Task: estimate the DFT (LDA) result for A-type Y2O3 (-1% biaxial strain parallel to (10-10)).
Answer: energy relative to the unstrained structure 1.334 meV atom⁻¹ and average in-plane normal stress (+ tensile, − compressive) -1.659 GPa

In experiments on Si (Fd-3m), the shear modulus is 63.7 GPa (300 K, sqrt(C44(C11-C12)/2) from single-crystal constants), the Poisson's ratio is 0.28 (298 K), the Vickers hardness is 11.7 GPa (175 g load) and the longitudinal speed of sound is 8.43 km/s (approximate). In experiments on Si (cubic, Fd-3m), the transverse speed of sound is 5.3 km/s. In experiments on Si (phase not stated), the Young's modulus is 165 GPa (melt-infiltrated phase in SiC/SiC composite matrix, nanoindentation).
Q: What does DFT-PBE give for R8 Si (No. 148) (remark: doubtful)?
A: The G_VRH is 60.87 GPa, the Young's modulus (Voigt–Reuss–Hill average) is 145.7 GPa, the Poisson's ratio (Hill) is 0.197, the Vickers hardness (empirical model) is 9.191 GPa, the longitudinal sound speed in the polycrystalline material is 7.936 km s⁻¹ and the transverse wave speed c_T in a polycrystalline solid is 4.876 km s⁻¹.

Task: estimate the DFT (LDA) result for monoclinic ordered Sn0.2Ge0.2Si0.6 (No. 8).
Answer: calculated electronic band gap 0.3 eV

Task: estimate the DFT-PBEsol result for monoclinic K2SnBr6 (remark: doubtful: it includes the strain energy of another functional's geometry).
Answer: relative energy vs. the Fm-3m polymorph -10.13 meV atom⁻¹

Q: What does SevenNet-l3i5 (machine-learned potential) give for cubic BP (No. 225)?
A: The energy difference ΔE with respect to the zincblende phase is 1192 meV atom⁻¹.

Task: estimate the DFT-PBE result for ScBr2 (Fm-3m).
Answer: cell volume per atom 26 A^3/atom

Q: What does MACE-MPA-0 (machine-learned potential) give for rhombohedral LaAlO3 (No. 167)?
A: The wavenumber of the lowest-lying optical phonon at the Brillouin zone centre (negative if imaginary) is 43.44 1/cm.

Q: What does DFT-PBE give for tetragonal Sr2CaCl6 (No. 139)?
A: The wavenumber of the lowest-lying optical phonon at the Brillouin zone centre (negative if imaginary) is -58.87 1/cm.

In experiments on TlI (Cmcm), the Debye temperature is 103 K (polycrystal, calorimetric, specific heat at 1.7-20 K).
Task: estimate the PET-MAD-S 1.6 (machine-learned potential) result for CsCl-type TlI (Pm-3m).
Answer: longitudinal sound speed in the polycrystalline material 2.030 km s⁻¹, transverse wave speed c_T in a polycrystalline solid 1.109 km s⁻¹ and θ_D from elastic constants 109.0 K

Task: estimate the HSE06@PBE result for trigonal InGa2Al3N6 (No. 156) (-0.8% biaxial strain parallel to (11-20)).
Answer: calculated minimum direct band gap 2.265 eV

Task: estimate the DFT-PBE result for B2 PdCu (No. 221).
Answer: average v_F 3.717 10⁵ m/s

Q: What does AM05 give for tetragonal Pb3ZrHf2O9 (No. 99)?
A: The calculated minimum direct band gap is 2.648 eV.

Task: estimate the MACE-MPA-0 (machine-learned potential) result for monoclinic YScGaN3 (No. 6) (remark: without LO-TO splitting).
Answer: ω_max(Γ) 588 1/cm

Q: What does PET-OMAD-S (machine-learned potential) give for hexagonal Ta3C2Si (No. 194)?
A: The formation energy per atom is -0.6 eV per atom.

Task: estimate the revPBE result for cubic PtSi (No. 216) (remark: doubtful: it includes the strain energy of another functional's geometry).
Answer: relative energy vs. the Pnma polymorph 241.8 meV atom⁻¹

Experiment gives unstrained WS2 (P63/mmc) a highest zone-centre phonon of 438.3 cm⁻¹ (powder, 300 K, infrared reflectance).
Task: estimate the PET-OMAD-S+D3(BJ) (machine-learned potential) result for WS2 (P63/mmc) (+1% uniaxial strain along [11-20]) (remark: without LO-TO splitting).
Answer: ω_max(Γ) 437 1/cm